formula, symmetry, case, theory, remark, result, expt.
V2PdAu, P4/mmm, -, HSEsol, -, "single-crystal elastic constant C13 153.6 GPa; single-crystal elastic constant C33 365.3 GPa; single-crystal elastic constant C44 135.0 GPa; Poisson's ratio (Hill) 0.296; speed of sound (longitudinal, polycrystalline) 5.574 km/s; v_t (polycrystal) 3.001 km/s", -
Rh2Ni4In7Sn, Pm, -, r²SCAN, -, calculated energy gap 0.00 eV, -
MgHg2S3, Cc, under uniaxial strain of -2.4% in the [010] direction, PBEsol+D3(BJ), -, calculated energy gap 0.83 eV, -
MgGaAlSe2TeS, P1, "P1 ordering, 100% unlike pairs", HSE, -, cell length a 5.803 Å; lattice parameter b 5.885 Å; c 6.687 Å; calculated density 3.931 g/cm^3; nearest-neighbor distance averaged over all atoms 2.386 Å, -
SiCl2F3I, Cmce, at 2 GPa, PET-MAD-S 1.6+D3(BJ) (machine-learned potential), without LO-TO splitting, ω_max(Γ) 1026 cm^-1, -
WMn2AlB4, Pmmm, -, r²SCAN, doubtful, ΔH_f -0.33 eV atom⁻¹, -
V2Cu, P-3m1, -, GGA-PBEsol, -, average volume per atom 12.6 Å³/atom, -
calcium fluosilicate, R-3, -, mTASK, -, threshold energy for strong absorption (10 per micrometer) 11.96 eV; reflectivity at 589 nm 1.218 %; optical constant n at 589 nm 1.248; k (589 nm) 0.000; optical constant n at 193 nm 1.271; k (193 nm) 0.000, -
NbRh2Al, Fm-3m, -, r²SCAN, -, ΔH_f -0.70 eV atom⁻¹, -
Pd3Co2In2, C2/m, -, BEEF-vdW, -, magnetic moment per atom 0.49 μ_B/atom, -
barium fluosilicate, R-3, -, PET-MAD-S 1.6 (machine-learned potential), -, average volume per atom 13.5 Å³/atom, BaSiF6 (R-3m): volume = 13.08 Å³/atom (diffraction)
Au2CuPbTe4, I-42m, -, r²SCAN, -, calculated density 7.835 g/cm^3; nearest-neighbor distance averaged over all atoms 2.643 Å; cell length a 6.307 Å; c 12.52 Å; average distance from the Pb site to its 4 nearest neighbors 2.959 Å, -